| Formula | Symmetry | Method | Remark | Average volume per atom [Å³ per atom] | expt. |
|---|---|---|---|---|---|
| Cs2TlInF6 | Fm-3m | PET-MAD-S 1.6 (machine-learned potential) | - | 21 | - |
| NbHf4C3N2 | Imm2, orthorhombic | r2SCAN | - | 12 | - |
| lutetium nitride (LuN) | Fm-3m, cubic | RPBE | - | 14 | volume 13.53 Å³/atom (diffraction) |
| InGa2Sb3 | I-4m2 | PBEsol | - | 31 | - |
| ordered In0.5Ga0.25Al0.25P | Amm2, orthorhombic | PBE | - | 23 | - |
| ordered Sn0.5Si0.5C | Cm, monoclinic | SevenNet-l3i5 (machine-learned potential) | - | 13 | - |
| ordered Sn2.5Ge0.5N4 | Pm, monoclinic | SevenNet-l3i5 (machine-learned potential) | - | 17 | - |
| Ru | Fm-3m, cubic | PBEsol | - | 13 | Ru (P63/mmc): volume 13.57 Å³/atom (diffraction) |
| ordered In0.5Ga0.25Al0.25As | Cm, monoclinic | PET-OMAD-S (machine-learned potential) | - | 25 | - |
| ordered Sc0.5Al0.5N | Pmn2_1, orthorhombic | LDA | doubtful: it relaxed to a cell whose proportions differ from the given one's by over 8% | 11 | - |
| TiSi3O8 | C222 | PET-MAD-S 1.6 (machine-learned potential) | - | 9 | - |
| BiSbSTe2 | Cm | SevenNet-l3i5+D3(BJ) (machine-learned potential) | - | 29 | - |
| ordered Si0.75Ge0.25 | P-4m2, tetragonal | LDA | - | 20 | - |
| alpha-As2Te3 | C2/m | PBE+D3(BJ) | - | 27 | volume 28.35 Å³/atom (300 K, diffraction) |
| ordered TiVSi1.5Ge0.5 | Fmm2, orthorhombic | PET-OMat-S (machine-learned potential) | - | 14 | - |
| intermetallic Zr10CuAuSn6 | P-31m, trigonal | PBE | - | 22 | - |
| ordered In0.5Ga0.5N | Pmn2_1, orthorhombic | PET-OMat-S (machine-learned potential) | - | 14 | - |
| Li8Ag4BiSb3 | P-43m | MACE-MPA-0 (machine-learned potential) | - | 19 | - |
| titanium iron antimonide (TiFeSb) | F-43m, cubic | PBEsol | - | 17 | - |
| ordered Cs0.75Rb0.25Cl | Im-3m, cubic | vdW-DF-cx | - | 32 | - |
| intermetallic Au2InGa2 | P6_3/mmc, hexagonal | r2SCAN | - | 20 | - |
| PbSbO2Br | I4mm | MACE-MPA-0 (machine-learned potential) | - | 21 | - |
| Hg3STe2 | P3m1, trigonal | Stillinger-Weber (force field) | - | 31 | - |
| 2H-SnS2 | P-3m1 | PET-OMAD-S+D3(BJ) (machine-learned potential) | - | 21 | - |